DFT results

Q: What does GGA-PBEsol give for Hg2STe (R-3m)?
A: The density is 9.808 g/cm³, the mean distance to the nearest neighbour is 2.828 Å, the lattice constant a is 4.033 Å, the lattice constant c is 20.23 Å and the mean distance from the Hg site to its 6 nearest neighbours is 2.878 Å.

Q: What does GGA-PBE give for LiAg2 (Fd-3m)?
A: The density is 6.220 g/cm³, the mean distance to the nearest neighbour is 2.918 Å, the lattice constant a is 7.806 Å and the mean distance from the Li site to its 16 nearest neighbours is 3.272 Å.

Measurements on CuSO4 (chalcocyanite, Pnma) find a density of 3.902 g/cm³ (synthetic, from X-ray cell).
Task: estimate the GGA-PBE result for cubic CuSO4 (No. 216).
Answer: density 2.155 g/cm³, mean distance to the nearest neighbour 1.555 Å, lattice constant a 7.894 Å and mean distance from the Cu site to its 4 nearest neighbours 1.940 Å

Task: estimate the GGA-PBE result for PtCu2NiSi4 (Pm).
Answer: density 7.421 g/cm³, mean distance to the nearest neighbour 2.363 Å, lattice constant a 5.331 Å, lattice constant b 3.514 Å, lattice constant c 5.891 Å and β of the conventional cell 90.68 °

Task: estimate the GGA-PBE result for ScBN2 (P3m1).
Answer: density 3.372 g/cm³, mean distance to the nearest neighbour 1.698 Å, lattice constant a 3.089 Å, lattice constant c 4.992 Å and mean distance from the Sc site to its 4 nearest neighbours 2.024 Å

Task: estimate the GGA-PBEsol result for monoclinic Lu2GaAlO6 (No. 8).
Answer: density 7.272 g/cm³, mean distance to the nearest neighbour 1.876 Å, lattice constant a 12.95 Å, lattice constant b 3.250 Å, lattice constant c 5.991 Å and β of the conventional cell 100.6 °

Q: What does GGA-PBEsol give for cubic Cu3Cd3P4 (No. 215)?
A: The density is 5.927 g/cm³, the mean distance to the nearest neighbour is 2.437 Å, the lattice constant a is 5.673 Å and the mean distance from the Cd site to its 8 nearest neighbours is 2.753 Å.

Task: estimate the GGA-PBE result for monoclinic Na2ZnSe2 (No. 14).
Answer: density 3.599 g/cm³, mean distance to the nearest neighbour 2.643 Å, lattice constant a 9.256 Å, lattice constant b 7.418 Å, lattice constant c 7.247 Å and β of the conventional cell 92.89 °

In the lab, HfSiO4 (hafnon, zircon type, I41/amd) shows a density of 6.976 g/cm³ (from X-ray cell).
Q: What does GGA-PBEsol give for monoclinic HfSiO4 (No. 5)?
A: The density is 3.264 g/cm³, the mean distance to the nearest neighbour is 1.698 Å, the lattice constant a is 5.810 Å, the lattice constant b is 10.06 Å, the lattice constant c is 9.415 Å and the β of the conventional cell is 90.00 °.

Q: What does GGA-PBEsol give for monoclinic Li4MgGeO4 (No. 12)?
A: The density is 3.371 g/cm³, the mean distance to the nearest neighbour is 1.970 Å, the lattice constant a is 11.35 Å, the lattice constant b is 3.023 Å, the lattice constant c is 5.601 Å and the β of the conventional cell is 104.8 °.

Q: What does PBE+D3(BJ) give for InSbTe3 (C2/m)?
A: The density is 6.729 g/cm³, the mean distance to the nearest neighbour is 2.894 Å, the lattice constant a is 15.68 Å, the lattice constant b is 4.311 Å, the lattice constant c is 9.044 Å and the β of the conventional cell is 91.16 °.

Measurements on Au (Fm-3m) find a density of 19.3 g/cm³ (pure).
Task: estimate the GGA-PBE result for Au (Im-3m).
Answer: density 18.16 g/cm³, mean distance to the nearest neighbour 2.860 Å, lattice constant a 3.302 Å and mean distance from the Au site to its 8 nearest neighbours 2.860 Å

Q: What does GGA-PBEsol give for cubic CuZnAs (No. 216) ((001) in-plane biaxial strain of -2%)?
A: The density is 6.949 g/cm³, the mean distance to the nearest neighbour is 2.512 Å, the shortest distance from As to its first shell of neighbours is 2.512 Å, the longest distance from As to its first shell of neighbours is 2.512 Å and the strain normal to the (001) plane is 3.222 %.

Measurements on Cd (hcp, P63/mmc) find a density of 8650 kg/m³ (293 K).
Q: What does GGA-PBEsol give for face-centered cubic Cd?
A: The density is 8.864 g/cm³ and the lattice constant a is 4.384 Å.

Q: What does rev-vdW-DF2 give for tetragonal GeSb2S4 (No. 119)?
A: The density is 4.562 g/cm³, the mean distance to the nearest neighbour is 2.706 Å, the lattice constant a is 5.472 Å, the lattice constant c is 10.80 Å and the shortest distance from Ge to another atom is 2.674 Å.

In the lab, RuSb2 (Pnnm) shows a density of 9.063 g/cm³ (loellingite, 298 K) and a = 5.951, b = 6.674, c = 3.179 Å (diffraction, on the paper's own axes).
Q: What does GGA-PBE give for marcasite-type RuSb2 (Pnnm)?
A: The density is 8.728 g/cm³, the mean distance to the nearest neighbour is 2.652 Å, the lattice constant a is 6.023 Å, the lattice constant b is 6.749 Å, the lattice constant c is 3.226 Å and the mean distance from the Sb site to its 4 nearest neighbours is 2.733 Å.